Calculations on ZrCdH6 [R-3m] with PET-OMAD-S (machine-learned potential) yield a cell volume per atom of 7.4 A^3/atom. Calculations on B2 CoTi [Pm-3m] with AM05 (remark: doubtful) yield a cell volume per atom of 12.6 A^3/atom. With r2SCAN meta-GGA, we obtain for AlInN2 [P-6m2] a cell volume per atom of 12.6 A^3/atom. Calculations on CdSnO2 [P4mm] (at 4.5 GPa) with DFT-LDA yield a cell volume per atom of 14.7 A^3/atom. With DFT (PBEsol), we obtain for Ru3NbZr2Si3 [Amm2] (uniaxial strain ∥ [010]: -3%) a cell volume per atom of 15.0 A^3/atom. With optB88-vdW, we obtain for MoSSe [P63mc] a cell volume per atom of 19.9 A^3/atom. Measurements on unstrained SiC (F-43m) find a volume of 10.35 Å³/atom (diffraction). With PBEsol+D3(BJ), we obtain for zinc-blende SiC (uniaxial strain ∥ [110]: +3.6%) a cell volume per atom of 10.5 A^3/atom. Calculations on CrNb3N4 [C2/m] with DFT (PBEsol) (remark: not the ground state) yield a cell volume per atom of 10.0 A^3/atom. With SevenNet-0 (machine-learned potential), we obtain for B4AlNAs4 [R3m] a cell volume per atom of 13.4 A^3/atom. With PET-OMAD-S (machine-learned potential), we obtain for MoNbTa2P4 [Pmm2] a cell volume per atom of 15.1 A^3/atom. Calculations on SnGeSiN4 [I212121] with PET-OMAD-S (machine-learned potential) yield a cell volume per atom of 11.8 A^3/atom. With PBE+D3(BJ), we obtain for ReMo3S8 [Pmm2] (-1.5% isotropic strain within the (010) plane) a cell volume per atom of 16.7 A^3/atom. With r2SCAN meta-GGA, we obtain for SnSi3O8 [P2/m] (P2/m site ordering) a cell volume per atom of 8.8 A^3/atom. With DFT (PBEsol), we obtain for ScY3P4 [Pm-3m] a cell volume per atom of 21.1 A^3/atom. Calculations on AlGaN2 [Ima2] with DFT (PBEsol) yield a cell volume per atom of 10.9 A^3/atom. Calculations on AlGa3P3As [P3m1] with GFN1-xTB (tight binding) yield a cell volume per atom of 22.5 A^3/atom. With PET-OMAD-S (machine-learned potential), we obtain for W3Al [R-3m] a cell volume per atom of 15.5 A^3/atom. With SevenNet-0 (machine-learned potential), we obtain for Sr2SeSO2 [R3m] a cell volume per atom of 23.0 A^3/atom. With DFT-LDA, we obtain for Al4GaP4As [R3m] (P = 6 GPa) a cell volume per atom of 19.2 A^3/atom. Calculations on NiAuPtFe [Pmmm] (P = 4 GPa) with EAM (force field) yield a cell volume per atom of 13.1 A^3/atom. Calculations on Ta2Si [I4/mcm] with DFT (PBE) yield a cell volume per atom of 16.3 A^3/atom. With PET-MAD-S 1.6 (machine-learned potential), we obtain for Au4InBi [R3] (+3% uniaxial strain along [0001]) a cell volume per atom of 21.1 A^3/atom. In experiments on Pt3Zn (Pm-3m), the volume is 14.75 Å³/atom (diffraction). With DFT (PBE), we obtain for L12 Pt3Zn [Pm-3m] a cell volume per atom of 15.2 A^3/atom. Experiment gives unstrained SnCu3 (Pmmn) a volume of 14.05 Å³/atom (diffraction). Calculations on Cu3Ti-type SnCu3 (+1.2% isotropic strain within the (001) plane) with SevenNet-l3i5 (machine-learned potential) yield a cell volume per atom of 14.5 A^3/atom.